Computed values

At the r2SCAN level, FeSi-type PdAl shows a bulk modulus B0 of 166 GPa.
According to PBEsol, FeGa5 [I4/mcm, No. 140] has a frequency of the lowest Γ-point optical mode (negative values denote imaginary frequencies) of 52.65 cm^-1.
According to PBEsol, ZrTaPt8 [Cmmm, No. 65] has a V/N of 15.7 Å³/atom.
At the PBEsol level, BaMg3Ge8O20 [Pm] shows a formation energy from the elements of -2.02 eV atom⁻¹.
In the lab, Co2B (I4/mcm) shows a volume of 8.85 Å³/atom (diffraction). At the HSE06 level, Co2B [I4/mcm, No. 140] shows a V/N of 8.7 Å³/atom.
According to LDA, Ca2Ti2SnO8 [C2/m, No. 12] (remark: doubtful) has a CBM effective mass of 2.11 m_e.
At the PBEsol level, AgAlS2 [P3m1, No. 156] shows a bulk modulus B0 of 88 GPa.
At the r²SCAN+SOC level, Fe2CrCSn [P4/mmm, No. 123] shows a magnetic moment of 1.29 μB/atom.
At the vdW-DF level, Ca4Co3Ir3Pb2 [R-3m, No. 166] (+3% biaxial strain parallel to (0001), zero out-of-plane strain) shows a density of states within about 0.4 eV of the Fermi energy of 1.019 states/eV per atom, a spin polarization around the Fermi energy of -41.03 % and a max. atomic spin moment ms of 1.459 Bohr magnetons.
According to r2SCAN, Cd4Hg3S6Se [R3m, No. 160] has a formation energy from the elements of -0.54 eV atom⁻¹.
Measurements on unstrained CaZrO3 (Pnma) find a volume of 12.87 Å³/atom (diffraction). According to r2SCAN, orthorhombic perovskite CaZrO3 (uniaxial strain ε = +0.8% along [010]) has a V/N of 13.0 Å³/atom.
At the optB88-vdW+SOC level, Cu3FeS4 [I-42m, No. 121] shows a density of states within about 0.2 eV of the Fermi energy of 0.606 states/eV per atom, a max. atomic spin moment ms of 2.259 Bohr magnetons and a highest atom-resolved orbital moment mL in absolute value of 0.037 Bohr magnetons.